Computed values

[PET-OMAD-S (machine-learned potential)] CdAu2SiTe4 (I-42m): bulk modulus = 55 GPa
[PBEsol] Mn2SnSe4 (Cmmm), on the lattice of Mn2SnS4: calculated band gap = 0.00 eV
[optPBE-vdW] InAuMg (F-43m), at the lattice parameters of MgPtIn: density of states within about 0.2 eV of the Fermi level = 0.387 states/eV per atom, mean Fermi velocity = 10.81 10⁵ m/s
[PBEsol] RuCuSc2 (P4/mmm): density = 6.537 g/cm³, mean distance to the nearest neighbour = 2.759 Å, mean distance from Ru to its 8 nearest neighbours = 2.759 Å, mean distance from Cu to its 8 nearest neighbours = 2.759 Å
[PBEsol] Sc2TeS (P63/mmc), at the lattice parameters of Y2TeS (remark: doubtful): resistivity from phonons at 300 K (in the basal plane) = 47.94 μΩ cm, resistivity from phonons at 300 K (along c) = 118.1 μΩ cm, electron-phonon coupling constant λ = 0.183, electrons' mean free path at 300 K = 8.418 nm
[r2SCAN-L] AlYLaIn (F-43m): density of states within about 0.2 eV of the Fermi level = 0.458 states/eV per atom, mean Fermi velocity = 4.589 10⁵ m/s
[MS0] In3Ti4 (P6/mmm): density of states within about 0.2 eV of the Fermi level = 0.488 states/eV per atom
[LDA] PtPbSe (Pca21): calculated band gap = 0.00 eV
[HSE06] Cr4MnCoSe8 (F-43m) (remark: not the ground state): largest spin moment on one atom = 4.488 μB
[PBEsol] ZnCaRb2F6 (Fm-3m) (remark: doubtful): hole mass (harmonic mean over directions) = 1.959 m_e
[r2SCAN] ZrIn3Y3Te8 (R-3m): lattice constant a = 8.663 Å, lattice constant c = 24.17 Å, density = 5.464 g/cm³, mean distance to the nearest neighbour = 3.077 Å
[HSE06] Au5Ta (C2/m): lowest optical phonon at the zone centre (negative if imaginary) = 40.21 cm⁻¹
[HSE06] Rb2TlInTe2 (Pm): formation energy = -0.68 eV/atom
[r2SCAN] SnAu2 (I4/mmm): density of states within about 0.2 eV of the Fermi level = 0.284 states/eV per atom, mean Fermi velocity = 11.21 10⁵ m/s, shear modulus (Hill average) = 19.27 GPa, Young's modulus (Hill average) = 54.20 GPa, elastic constant C11 = 100.0 GPa, elastic constant C12 = 78.80 GPa
[HSE06+D3] N (Immm) (remark: doubtful: two programs disagree under rev-vdW-DF2): volume = 21.3 Å³/atom
[PBEsol] AgNaC2 (P4/mmm) (remark: without LO-TO splitting): highest zone-center phonon = 1985 cm-1 [experiment: highest zone-centre phonon 1965 cm⁻¹ (powder, Raman)]
[vdW-DF3-opt2] Nb7Ta2 (C2/m), +2% biaxial strain in (100), no Poisson relaxation: calculated band gap = 0.00 eV
[rVV10] Pt2VS6 (C2/m): density of states within about 0.2 eV of the Fermi level = 0.467 states/eV per atom, spin polarisation near the Fermi level = 91.66 %, largest spin moment on one atom = 1.065 μB
[r2SCAN] Pd2YGe2 (I4/mmm), +1% strain along [100], no Poisson relaxation (remark: without LO-TO splitting): highest zone-center phonon = 255 cm-1
[PBEsol] Sc2ZnO (R3m): density = 4.730 g/cm³, mean distance to the nearest neighbour = 2.367 Å, lattice constant a = 3.155 Å, lattice constant c = 20.92 Å, mean distance from the Zn site to its 12 nearest neighbours = 3.027 Å
[HSE06] ThAg2Rb2O4 (C2/m): highest zone-centre vibration of the computed cell = 626.7 cm⁻¹
[r2SCAN] Y4PSb3 (Cmmm): volume = 28.1 Å³/atom
[SOGGA] gadolinium niobate (I41/amd): magnetic moment = 1.17 μB/atom
[HSE06] ScTiZr6Cu4 (I4mm), +2.4% biaxial strain in the (001) plane, other dimensions held: calculated band gap = 0.00 eV